Computed values

Crystal  Space group  Case  Functional  Remark  Result  observed
Rb2FeAs2O7  Cc  -  PBE+U  -  formation energy per atom -1.9 eV per atom  -
GaAlAsSb  R3m  at 1 GPa  PBEsol  -  computed smallest valence-to-conduction band gap at the same k-point 0.278 eV  -
lead titanium oxide (PbTiO4)  Cmmm  at the lattice parameters of PbGeO4  HSE06  -  computed smallest valence-to-conduction band gap at the same k-point 2.663 eV  -
NaBaTiBiO6  F-43m  pressure: 6 GPa  LDA  -  volume 12 Å³/atom  -
VGeSi  I4mm  -  PET-MAD-S 1.6 (machine-learned potential)  -  volume 13 Å³/atom  -
tantalum tungsten nitride (TaW2N3)  P-62c  -  PBEsol  -  volume 10 Å³/atom  -
rocksalt germanium monosulfide  -  -  AM05  -  computed band gap 0.0 eV  GeS (Pnma): band gap = 1.6 eV
diamond cubic tin  -  uniaxially strained by +0.8% along [001]  PET-OMAD-S (machine-learned potential)  -  volume 35 Å³/atom  unstrained Sn (Fd-3m): volume = 34.19 Å³/atom (diffraction)
magnesium copper aluminum oxide (MgCuAl4O8)  F-43m  uniaxially strained by +1% along [001]  PBEsol  doubtful  density of electronic states g(E) within roughly 0.4 eV on either side of the Fermi level 0.238 states/eV per atom; DOS spin polarization near E_F -76.93 %  -
mercury zinc sulfide (HgZnS2)  P3m1  (0001) plane strained biaxially by -2%  PET-OMat-S (machine-learned potential)  -  strain energy per atom 5.730 meV atom⁻¹; avg. in-plane stress (+ = tension) -2.001 GPa  -
Ni2NBr  P-4m2  at the lattice parameters of Ni2NCl  PBEsol  -  density of electronic states g(E) within roughly 0.2 eV on either side of the Fermi level 0.758 states/eV per atom; Fermi velocity averaged over the Fermi surface 1.922 10⁵ m/s  -
SnGeSi6  P-42m  pressure: 2 GPa  PBE  -  lowest zone-center optical phonon frequency (negative if imaginary) 75.10 1/cm  -